Computed values

## SnZnSe<sub>2</sub> (space group P4/mmm), constrained to the SnZnTe<sub>2</sub> lattice
rSCAN results
density of states within about 0.2 eV of the Fermi level: 0.464 states/eV per atom
mean Fermi velocity: 5.570 10⁵ m/s

## SrCaTi<sub>2</sub>O<sub>6</sub> (space group I-42m), (001)-plane biaxial strain: -1.5%
rigid-ion Morse (force field) results
energy relative to the unstrained cell: 4.300 meV/atom
mean in-plane stress, positive in tension: -3.981 GPa

## SnReS<sub>2</sub>Se<sub>2</sub> (space group P3m1)
PBE+D3(BJ) results
volume: 21 Å³/atom

## Mo<sub>2</sub>SSe<sub>3</sub> (space group P-3m1), (0001)-plane biaxial strain: -0.75%
LDA results
mean electron mass: 0.54 m_e

## rock salt ScSb
RPBE results
density of states within about 0.2 eV of the Fermi level: 0.180 states/eV per atom
mean Fermi velocity: 6.338 10⁵ m/s
shear modulus (Hill average): 33.63 GPa
Young's modulus (Hill average): 85.31 GPa
elastic constant C11: 137.9 GPa
elastic constant C12: 23.02 GPa

## coloradoite (HgTe)
PBE results
bulk modulus: 35 GPa
measured: bulk modulus 47.59 GPa

## Pb<sub>2</sub>Si<sub>3</sub>C<sub>3</sub>Sn<sub>2</sub> (space group R3m)
PET-OMat-S (machine-learned potential) results
energy of formation: 0.4 eV/atom

## SnWS<sub>4</sub> (space group P-6m2)
PBE0 results
remark: doubtful: the step to a band edge, which was taken from another method's bands, may not hold here
calculated band gap: 1.1 eV

## W<sub>2</sub>MoReS<sub>8</sub> (space group P-6m2)
GFN1-xTB (tight binding) results
remark: doubtful: it relaxed to a cell whose proportions differ from the given one's by over 8%
density of states within about 0.4 eV of the Fermi level: 0.231 states/eV per atom

## TaS2, sheet
PBEsol results
work function: 6.0 eV

## B<sub>6</sub>N<sub>5</sub>Sb (space group R32)
optB86b-vdW results
mean electron mass: 0.75 m_e

## M'-type YTaO<sub>4</sub>
PBE0@PBE results
calculated band gap: 6.7 eV
measured: optical gap 5.1 eV (at an unstated temperature, from absorption and luminescence, on a powder)

## GeSiN<sub>2</sub>O (space group P2<sub>1</sub>), ε_[010] = +2%, uniaxial
HSE06@PBE results
calculated band gap: 5.1 eV

## LiNb<sub>2</sub>O<sub>5</sub> (space group Cmmm)
PBEsol results
elastic Debye temperature: 593.6 K

## Al<sub>3</sub>PAs<sub>2</sub> (space group I-4m2), ε_[001] = +3.6%, uniaxial
GFN1-xTB (tight binding) results
volume: 22 Å³/atom

## KLaSnNbO<sub>6</sub> (space group F-43m), under an applied pressure of 2.5 GPa
PBEsol results
lattice constant a: 8.037 Å
density: 6.214 g/cm³
mean distance to the nearest neighbour: 2.166 Å
mean distance from the Sn site to its 6 nearest neighbours: 2.025 Å